{"compound": "Hf2MoNbN4", "space_group": "I-4m2", "method": "vdW-DF2", "computed energy band gap [eV]": 0.0}
{"compound": "MgZn2Se3", "space_group": "I-4m2", "method": "GGA-PBEsol", "static refractive index n(0) averaged over directions": 2.529}
{"compound": "AlVC2", "space_group": "R-3m", "method": "GGA-PBE", "E_f [eV per atom]": 0.0}
{"compound": "ordered Hf0.5Zr0.5N", "space_group": "P-6m2", "method": "r²SCAN", "lowest Γ-point phonon frequency excluding acoustic modes (imaginary reported as negative) [cm⁻¹]": 152.9, "phonon-limited basal-plane resistivity at 300 K [μΩ-cm]": 37.64, "c-axis ρe-ph at 300 K [μΩ-cm]": 10.29, "e-ph coupling constant": 0.425, "electronic mean free path ℓ at 300 K [nm]": 7.747}
{"compound": "cubic boron monoarsenide", "system": "under 10 GPa pressure", "method": "HSE", "computed lowest direct bandgap [eV]": 4.226, "observed": "BAs (zinc blende, F-43m) at ambient pressure: smallest direct gap = 4.12 eV (300 K, spectroscopic ellipsometry)"}
{"compound": "HfNi2Al", "space_group": "Fm-3m", "system": "with the lattice vectors of HfPd2Al", "method": "GGA-PBEsol", "near-Fermi-level density of states (DOS, window half-width ≈ 0.2 eV) [states/eV per atom]": 0.784, "mean carrier speed at the Fermi energy [10⁵ m/s]": 3.754, "largest local spin magnetic moment μ_spin [Bohr magnetons]": 0.000}
{"compound": "wurtzite copper monochloride", "space_group": "P63mc", "method": "GFN1-xTB (tight binding)", "mh* (harmonic average over directions) [m_e]": 2.658, "observed": "CuCl (F-43m): hole mass = 1.8 m_e (from exciton reduced and total masses, exciton spectroscopy)"}
{"compound": "InAlO3", "space_group": "R3m", "method": "GGA-PBEsol", "ε(0)": 10}
{"compound": "rock-salt BaSe", "space_group": "Fm-3m", "method": "GW (G0W0@PBE)", "computed lowest direct bandgap [eV]": 3.313, "observed": "smallest direct gap = 3.66 eV (NaCl type, single crystal, 2 K, direct gap at X point)"}
{"compound": "ScYN2", "space_group": "R3m", "method": "GGA-PBE", "E_f [eV per atom]": -1.5}
{"compound": "common salt (NaCl)", "method": "rSCAN", "computed energy band gap [eV]": 5.9, "observed": "band gap = 9.0 eV (approximate, optical absorption)"}
{"compound": "K4BrF3", "space_group": "Pm-3m", "method": "LDA", "effective mass of electrons [m_e]": 0.49}
{"compound": "Ca3SiN", "space_group": "Pm-3m", "method": "r²SCAN", "intrinsic resistivity at 300 K [μΩ-cm]": 61}
{"compound": "B1 barium monosulfide", "method": "GGA-PBE", "Poisson's ratio (Voigt–Reuss–Hill average)": 0.256, "polycrystalline longitudinal elastic wave velocity vl [km s⁻¹]": 4.191, "polycrystalline transverse sound velocity [km s⁻¹]": 2.400, "Debye temperature (elastic) [K]": 247.1}
{"compound": "rock-salt strontium monosulfide", "space_group": "Fm-3m", "system": "under 3 GPa pressure", "method": "GGA-PBE", "average volume per atom [Å³ per atom]": 27, "observed": "SrS (Fm-3m) at ambient pressure: volume = 27.27 Å³/atom (diffraction)"}
{"compound": "aluminium arsenide (AlAs)", "system": "-2.4% (110) biaxial strain", "method": "GGA-PBEsol", "mh* (harmonic average over directions) [m_e]": 0.246, "Hill shear modulus [GPa]": 40.05, "Hill-averaged Young's modulus [GPa]": 103.1, "E(ε) − E(0) [meV/atom]": 12.39, "average in-plane stress (tensile positive) [GPa]": -3.639, "observed": "unstrained AlAs (F-43m): shear modulus = 42.4 GPa, Young's modulus = 116 GPa"}